| Formula | Symmetry | experiment | Method | Result |
|---|---|---|---|---|
| CaHfV2O8 | I-4m2 | - | r2SCAN meta-GGA | strongest Raman line 925 cm-1; strongest Raman line percent of area 30; strongest Raman line efficiency 430 ×10⁻⁹ per cm per sr; total Raman efficiency 1400 ×10⁻⁹ per cm per sr; mean electronic permittivity 4.31 |
| NbOF3 | P212121 | - | r2SCAN meta-GGA | strongest Raman line 722 cm-1; strongest Raman line percent of area 36; strongest Raman line efficiency 580 ×10⁻⁹ per cm per sr; total Raman efficiency 1600 ×10⁻⁹ per cm per sr; mean electronic permittivity 3.09 |
| BaSrBiSbO6 | R3 | - | r2SCAN meta-GGA | strongest Raman line 680 cm-1; strongest Raman line percent of area 51; strongest Raman line efficiency 850 ×10⁻⁹ per cm per sr; total Raman efficiency 1700 ×10⁻⁹ per cm per sr; mean electronic permittivity 4.76 |
| Ba2LaInO5 | Cmc21 | - | r2SCAN meta-GGA | strongest Raman line 523 cm-1; strongest Raman line percent of area 11; strongest Raman line efficiency 38 ×10⁻⁹ per cm per sr; total Raman efficiency 350 ×10⁻⁹ per cm per sr; mean electronic permittivity 4.15 |
| bismuth indate | Pna21 | - | r2SCAN meta-GGA | strongest Raman line 99 cm-1; strongest Raman line percent of area 20; strongest Raman line efficiency 410 ×10⁻⁹ per cm per sr; total Raman efficiency 2000 ×10⁻⁹ per cm per sr; mean electronic permittivity 5.44 |
| NiAs-type titanium arsenide | - | - | r2SCAN meta-GGA | strongest Raman line 191 cm-1 |
| CdZn2S3 | Cc | - | r2SCAN meta-GGA | strongest Raman line 293 cm-1; strongest Raman line percent of area 20; strongest Raman line efficiency 42 ×10⁻⁹ per cm per sr; total Raman efficiency 210 ×10⁻⁹ per cm per sr; mean electronic permittivity 5.48 |
| Tl2CuAsO4 | P21 | - | r2SCAN meta-GGA | strongest Raman line 793 cm-1; strongest Raman line percent of area 11; strongest Raman line efficiency 190 ×10⁻⁹ per cm per sr; total Raman efficiency 1700 ×10⁻⁹ per cm per sr; mean electronic permittivity 4.77 |
| wurtzite silicon carbide | - | electronic permittivity 6.84 (along c, long-wavelength limit of Cauchy fit to measured indices) | r2SCAN meta-GGA | strongest Raman line 773 cm-1; strongest Raman line percent of area 50; strongest Raman line efficiency 74 ×10⁻⁹ per cm per sr; total Raman efficiency 150 ×10⁻⁹ per cm per sr; mean electronic permittivity 6.59 |
| barium aluminate | P212121 | - | r2SCAN meta-GGA | strongest Raman line 414 cm-1; strongest Raman line percent of area 26; strongest Raman line efficiency 22 ×10⁻⁹ per cm per sr; total Raman efficiency 83 ×10⁻⁹ per cm per sr; mean electronic permittivity 2.86 |
| CuBe2GaTe4 | I-42m | - | r²SCAN+rVV10 and r²SCAN | strongest Raman line 146 cm-1; strongest Raman line percent of area 32; strongest Raman line efficiency 3600 ×10⁻⁹ per cm per sr; total Raman efficiency 11000 ×10⁻⁹ per cm per sr; mean electronic permittivity 8.66 |
| Rb2LiPO4 | Cmc21 | - | r2SCAN meta-GGA | strongest Raman line 925 cm-1; strongest Raman line percent of area 46; strongest Raman line efficiency 33 ×10⁻⁹ per cm per sr; total Raman efficiency 73 ×10⁻⁹ per cm per sr; mean electronic permittivity 2.44 |
| La2OSeF2 | R-3m | - | r2SCAN meta-GGA | strongest Raman line 315 cm-1; strongest Raman line percent of area 27; strongest Raman line efficiency 130 ×10⁻⁹ per cm per sr; total Raman efficiency 460 ×10⁻⁹ per cm per sr; mean electronic permittivity 4.55 |
| NaH2PO4·2H2O | P212121 | - | r2SCAN meta-GGA | strongest Raman line 2628 cm-1; strongest Raman line percent of area 13; strongest Raman line efficiency 32 ×10⁻⁹ per cm per sr; total Raman efficiency 250 ×10⁻⁹ per cm per sr; mean electronic permittivity 2.16 |
| TlAgTeO3 | Iba2 | - | r²SCAN+rVV10 and r²SCAN | strongest Raman line 727 cm-1; strongest Raman line percent of area 35; strongest Raman line efficiency 1200 ×10⁻⁹ per cm per sr; total Raman efficiency 3400 ×10⁻⁹ per cm per sr; mean electronic permittivity 5.41 |
| LiNb3O8 | Cm | - | r2SCAN meta-GGA | strongest Raman line 135 cm-1; strongest Raman line percent of area 18; strongest Raman line efficiency 410 ×10⁻⁹ per cm per sr; total Raman efficiency 2300 ×10⁻⁹ per cm per sr; mean electronic permittivity 4.52 |
| Ba2Ti6O11N2 | Cm | - | r2SCAN meta-GGA | strongest Raman line 861 cm-1; strongest Raman line percent of area 8; strongest Raman line efficiency 470 ×10⁻⁹ per cm per sr; total Raman efficiency 5900 ×10⁻⁹ per cm per sr; mean electronic permittivity 5.78 |
| SrAu2O4 | I41/a | - | r2SCAN meta-GGA | strongest Raman line 492 cm-1; strongest Raman line percent of area 68; strongest Raman line efficiency 1100 ×10⁻⁹ per cm per sr; total Raman efficiency 1700 ×10⁻⁹ per cm per sr; mean electronic permittivity 5.84 |
| CuPt-ordered GaAlAs2 | R3m | - | r2SCAN meta-GGA | strongest Raman line 256 cm-1; strongest Raman line percent of area 51; strongest Raman line efficiency 1300 ×10⁻⁹ per cm per sr; total Raman efficiency 2500 ×10⁻⁹ per cm per sr; mean electronic permittivity 9.80 |
| Mg2HgCdSe4 | I-42m | - | r²SCAN+rVV10 and r²SCAN | strongest Raman line 164 cm-1; strongest Raman line percent of area 36; strongest Raman line efficiency 190 ×10⁻⁹ per cm per sr; total Raman efficiency 540 ×10⁻⁹ per cm per sr; mean electronic permittivity 5.85 |
| Ag3NbS4 | P-43m | - | r²SCAN+rVV10 and r²SCAN | strongest Raman line 274 cm-1; strongest Raman line percent of area 44; strongest Raman line efficiency 1200 ×10⁻⁹ per cm per sr; total Raman efficiency 2700 ×10⁻⁹ per cm per sr; mean electronic permittivity 4.83 |
| CaZrGeO5 | P-1 | - | r2SCAN meta-GGA | strongest Raman line 504 cm-1; strongest Raman line percent of area 15; strongest Raman line efficiency 55 ×10⁻⁹ per cm per sr; total Raman efficiency 380 ×10⁻⁹ per cm per sr; mean electronic permittivity 3.64 |
| CaGeO3 wollastonite | P-1 | - | r2SCAN meta-GGA | strongest Raman line 806 cm-1; strongest Raman line percent of area 21; strongest Raman line efficiency 58 ×10⁻⁹ per cm per sr; total Raman efficiency 280 ×10⁻⁹ per cm per sr; mean electronic permittivity 2.95 |
| MgZnSeS | P3m1 | - | r2SCAN meta-GGA | strongest Raman line 238 cm-1; strongest Raman line percent of area 30; strongest Raman line efficiency 55 ×10⁻⁹ per cm per sr; total Raman efficiency 190 ×10⁻⁹ per cm per sr; mean electronic permittivity 4.88 |
| zinc polonide | F-43m | - | r²SCAN+rVV10 and r²SCAN | strongest Raman line 161 cm-1 |
| perovskite strontium hafnium sulfide | - | - | r2SCAN meta-GGA | strongest Raman line 167 cm-1; strongest Raman line percent of area 21; strongest Raman line efficiency 390 ×10⁻⁹ per cm per sr; total Raman efficiency 1900 ×10⁻⁹ per cm per sr; mean electronic permittivity 7.33 |
| SrZnAsF | P4/nmm | - | r2SCAN meta-GGA | strongest Raman line 228 cm-1; strongest Raman line percent of area 32; strongest Raman line efficiency 360 ×10⁻⁹ per cm per sr; total Raman efficiency 1100 ×10⁻⁹ per cm per sr; mean electronic permittivity 6.84 |
| K2PbP4O12 | I-4 | - | r2SCAN meta-GGA | strongest Raman line 1150 cm-1; strongest Raman line percent of area 22; strongest Raman line efficiency 58 ×10⁻⁹ per cm per sr; total Raman efficiency 260 ×10⁻⁹ per cm per sr; mean electronic permittivity 2.61 |
| BeSnAsP | I212121 | - | r2SCAN meta-GGA | strongest Raman line 214 cm-1; strongest Raman line percent of area 32; strongest Raman line efficiency 10000 ×10⁻⁹ per cm per sr; total Raman efficiency 32000 ×10⁻⁹ per cm per sr; mean electronic permittivity 10.64 |
| TaRuSb | F-43m | - | r2SCAN meta-GGA | strongest Raman line 162 cm-1; strongest Raman line percent of area 87; strongest Raman line efficiency 6500 ×10⁻⁹ per cm per sr; total Raman efficiency 7500 ×10⁻⁹ per cm per sr; mean electronic permittivity 17.63 |
| Ga4SnS7 | Pc | - | r2SCAN meta-GGA | strongest Raman line 267 cm-1; strongest Raman line percent of area 24; strongest Raman line efficiency 790 ×10⁻⁹ per cm per sr; total Raman efficiency 3300 ×10⁻⁹ per cm per sr; mean electronic permittivity 5.55 |
| CuAuGa2O4 | P-6m2 | - | r2SCAN meta-GGA | strongest Raman line 671 cm-1; strongest Raman line percent of area 68; strongest Raman line efficiency 210 ×10⁻⁹ per cm per sr; total Raman efficiency 300 ×10⁻⁹ per cm per sr; mean electronic permittivity 6.48 |